Calculated properties

Task: estimate the HSE result for TiSi$_2$ (#181).
Answer: lowest q = 0 optical phonon frequency ν$_{opt}$ (minus sign if imaginary) 149.2 1/cm

Task: estimate the r²SCAN result for Cu$_2$AgAsS$_4$ (#121).
Answer: hole effective mass (harmonic mean over directions) 0.214 m_0

Task: estimate the DFT-LDA result for BAl$_4$As$_4$Sb (#119) (shear strain of +1.5% between the [100] and [001] directions).
Answer: strain energy E$_s$ 0.799 meV atom⁻¹ and shear component of the stress tensor 0.794 GPa

Q: What does WC give for TiAuGa2 (P4/mmm)?
A: The electronic DOS in a window of about ±0.4 eV centered on the Fermi energy is 0.484 states/eV per atom.

Task: estimate the r²SCAN result for AlLuGa$_2$S$_6$ (#146).
Answer: ΔH$_f$ -1.2 eV per atom

Task: estimate the HSE result for Zn$_5$S$_4$Te (#160) (at 1.5 GPa).
Answer: volume 21 Å3/atom

Task: estimate the PET-OMat-S (machine-learned potential) result for MgCrF6 (R-3).
Answer: lowest q = 0 optical phonon frequency ν$_{opt}$ (minus sign if imaginary) 92.68 1/cm

Task: estimate the SevenNet-l3i5 (machine-learned potential) result for HgHfO3 (R-3c).
Answer: Hill shear modulus 69.88 GPa, E$_{VRH}$ 184.8 GPa, maximum phonon frequency at Γ (simulation cell) 730.3 1/cm, ν (Hill average) 0.323, longitudinal wave velocity of the polycrystalline aggregate 5.007 km/s and isotropic aggregate V$_S$ 2.563 km/s

Task: estimate the r²SCAN result for MgBa$_2$P$_2$ (#36).
Answer: ΔH$_f$ -1.2 eV per atom

Q: What does GGA-PBEsol give for Ga$_3$BP$_3$As (#38) (remark: doubtful)?
A: The ε$_s$ is 13.

Task: estimate the GGA-PBEsol result for Sr$_2$Ge$_4$Sb$_3$As (#8) (fixed Sr$_2$Sn$_4$Sb$_3$As cell).
Answer: mean nearest-neighbour distance 2.887 Å and average distance from the Ge site to its first coordination shell 3.021 Å

Task: estimate the vdW-DF-cx result for CuPtHf$_4$ (#123).
Answer: electronic DOS in a window of about ±0.2 eV centered on the Fermi energy 0.581 states/eV per atom

Q: What does GGA-PBEsol give for Sc$_2$Y$_2$Se$_3$S (#6) ((001) plane strained biaxially by -3%, remaining dimensions unchanged) (remark: without LO-TO splitting)?
A: The top zone-centre optical mode is 362 1/cm.

Task: estimate the SevenNet-l3i5 (machine-learned potential) result for Cs2OsO2F4 (C2/m).
Answer: volume 20 Å3/atom

Task: estimate the r²SCAN result for InBN$_2$ (#115) (biaxially strained by +1.5% in the (110) plane).
Answer: ε$_⊥$ (normal to the (110) plane) -1.527 %

Q: What does r2SCAN+D3(BJ)-ATM give for RbIF$_6$ (#166)?
A: The ΔH$_f$ is -2.1 eV per atom.

Task: estimate the r²SCAN result for WMoTa$_{10}$ (#12) (biaxially strained by -1.5% in the (001) plane).
Answer: electronic DOS in a window of about ±0.4 eV centered on the Fermi energy 1.054 states/eV per atom, strain energy E$_s$ 6.975 meV atom⁻¹ and mean biaxial stress (tension positive) -4.390 GPa

Q: What does rVV10 give for 3R-Lu$_2$CCl$_2$?
A: The volume is 20 Å3/atom.

Task: estimate the GGA-PBEsol result for TiVMo2O6 (R3) (remark: doubtful: it relaxed to a cell whose proportions differ from the given one's by over 8%).
Answer: ΔH$_f$ -2.1 eV per atom

Q: What does GGA-PBEsol give for AlGa$_2$PN$_2$ (#156)?
A: The elastic stiffness coefficient c$_{33}$ is 293.9 GPa, the elastic stiffness coefficient c$_{44}$ is 57.42 GPa, the ν (Hill average) is 0.289, the hardness (Vickers, empirical estimate) is 9.559 GPa, the longitudinal wave velocity of the polycrystalline aggregate is 6.901 km/s and the isotropic aggregate V$_S$ is 3.757 km/s.

Q: What does GGA-PBEsol give for WTa2Ru5 (Fmm2)?
A: The electronic DOS in a window of about ±0.2 eV centered on the Fermi energy is 0.854 states/eV per atom, the Hill shear modulus is 68.71 GPa, the E$_{VRH}$ is 191.1 GPa, the ν (Hill average) is 0.391, the longitudinal wave velocity of the polycrystalline aggregate is 5.081 km/s and the isotropic aggregate V$_S$ is 2.151 km/s.

Q: What does HSE03 give for TlLaS$_2$ (#166)?
A: The theoretical smallest valence-to-conduction band gap at the same k-point is 3.069 eV.

Q: What does DFT-LDA give for Mo$_4$Nb$_3$Ta (#47) (+1.6% [010] uniaxial strain, lateral dimensions fixed)?
A: The electronic DOS in a window of about ±0.2 eV centered on the Fermi energy is 0.630 states/eV per atom.

In the lab, ZnTe (P63mc) shows a band gap of 2.3 eV (nanostructure, micro-photoluminescence of single nanowires at room temperature).
Task: estimate the rev-vdW-DF2 result for wurtzite ZnTe (P63mc) (+2.4% biaxial strain in the (10-10) plane, other dimensions held).
Answer: theoretical smallest valence-to-conduction band gap at the same k-point 0.647 eV

Q: What does PET-OMat-S (machine-learned potential) give for Cs$_2$SeCl$_4$Br$_2$ (#139) (biaxially strained by +3% in the (001) plane)?
A: The volume is 37 Å3/atom.

Q: What does PET-OMAD-S+D3(BJ) (machine-learned potential) give for AlGa$_2$As$_3$ (#36)?
A: The isotropic aggregate V$_S$ is 2.696 km/s and the Θ$_D$ (elastic) is 318.5 K.

Task: estimate the BEEF-vdW result for SnCu$_4$Te$_4$ (#121).
Answer: ΔH$_f$ 0.0 eV per atom

Task: estimate the GGA-PBEsol result for Al$_3$Ga$_2$InSb$_6$ (#156).
Answer: ΔH$_f$ -0.1 eV per atom

Task: estimate the r²SCAN result for CdAg$_2$SiSSe$_3$ (#8) (biaxially strained by +1% in the (001) plane).
Answer: strain energy E$_s$ 0.798 meV atom⁻¹ and mean biaxial stress (tension positive) 0.514 GPa

Q: What does HSE give for NiRuW$_2$ (#123) (remark: without LO-TO splitting)?
A: The top zone-centre optical mode is 251 1/cm.

Q: What does GGA-PBEsol give for Sn2SiC (P3m1)?
A: The ΔH$_f$ is 0.4 eV per atom.

Task: estimate the optPBE-vdW result for BaAuSi (P-6m2).
Answer: electronic DOS in a window of about ±0.2 eV centered on the Fermi energy 0.819 states/eV per atom and average electron speed at the Fermi level 3.680 10⁵ m/s